First-principles data

PBE0-1/3 predicts that PbBrI (space group Pnma) has a calculated widest gap in the density of states around E_F of 4.724 eV and a calculated E_gap (HOMO-LUMO) of 4.724 eV.
HSE gives Cd4Zn2SeTe5 (space group P1) a calculated widest gap in the density of states around E_F of 1.310 eV and a calculated E_gap (HOMO-LUMO) of 1.310 eV.
HSE predicts that the Xe_i× defect in Eu3GaO6 (space group Cmc2_1) (40-atom cell) has a calculated widest gap in the density of states around E_F of 2.196 eV, a calculated E_gap (HOMO-LUMO) of 2.196 eV, a net spin magnetisation per cell of 72 Bohr magnetons and a largest local magnetic moment (spin contribution) of 5.960 Bohr magnetons.
HSE06+SOC gives CsH2I (space group Pmmn) a calculated widest gap in the density of states around E_F of 5.195 eV and a calculated E_gap (HOMO-LUMO) of 5.195 eV.
r2SCAN+rVV10 gives a neutral Nb interstitial in Nb3Ni5Sb5 (space group C2) (26-atom cell) a calculated widest gap in the density of states around E_F of 0.480 eV and a calculated E_gap (HOMO-LUMO) of 0.000 eV.
HSE gives Pb8Se3Te5 (space group P-4m2) a calculated widest gap in the density of states around E_F of 0.781 eV and a calculated E_gap (HOMO-LUMO) of 0.781 eV.
HSE gives K2HN3C3O3 (space group Cmcm) a calculated widest gap in the density of states around E_F of 5.982 eV and a calculated E_gap (HOMO-LUMO) of 5.982 eV. In experiments on K2HN3C3O3 (Cmcm), the optical gap is 4.94 eV (UV absorption cut-off edge).
HSE predicts that the Si_Al defect (site 5 of 8) in Al2PAs (space group P3m1) (1 in 32) (remark: doubtful) has a calculated widest gap in the density of states around E_F of 1.193 eV, a net spin magnetisation per cell of 0.500 Bohr magnetons and a largest local magnetic moment (spin contribution) of 0.018 Bohr magnetons.
DD-RSH-CAM predicts that C-type scandium sesquioxide has a calculated widest gap in the density of states around E_F of 7.397 eV and a calculated E_gap (HOMO-LUMO) of 7.397 eV. Experimentally, it has a band gap of 5.9 eV (single crystal).
PBEsol+D3 predicts that Ga2AlB3As6 (space group P1) has a calculated widest gap in the density of states around E_F of 0.365 eV and a calculated E_gap (HOMO-LUMO) of 0.365 eV.
HSE predicts that the V_Ni× defect (next to 4 N) in RbNiC2N2Br (space group I4/mmm) (28-atom cell) (remark: doubtful) has a calculated widest gap in the density of states around E_F of 1.480 eV, a calculated E_gap (HOMO-LUMO) of 1.480 eV, a net spin magnetisation per cell of 2 Bohr magnetons and a largest local magnetic moment (spin contribution) of 1.673 Bohr magnetons.
HSE gives the V_Be× defect in CsBe2I5 (space group C2) (32-atom cell) a calculated widest gap in the density of states around E_F of 2.898 eV and a calculated E_gap (HOMO-LUMO) of 1.692 eV.
HSE gives the H_O defect in wurtzite beryllium monoxide (space group P6_3mc) (1 in 36) a calculated widest gap in the density of states around E_F of 5.848 eV, a calculated E_gap (HOMO-LUMO) of 2.273 eV, a net spin magnetisation per cell of 1 Bohr magnetons and a largest local magnetic moment (spin contribution) of 0.136 Bohr magnetons. As measured, undoped BeO (bromellite, P63mc) has a band gap of 10.2 eV.
optB88-vdW predicts that InGa3Te3Se (space group P3m1) has a calculated widest gap in the density of states around E_F of 0.515 eV and a calculated E_gap (HOMO-LUMO) of 0.515 eV.
SCAN+rVV10 gives Ge2As2Te5 (space group P-3m1) a calculated widest gap in the density of states around E_F of 0.269 eV and a calculated E_gap (HOMO-LUMO) of 0.269 eV.
PBEsol+D3(BJ) gives the Cl_Se defect (5-fold site) in RbSnSe2S (space group P-1) (1 in 12) a calculated widest gap in the density of states around E_F of 1.100 eV and a calculated E_gap (HOMO-LUMO) of 0.000 eV.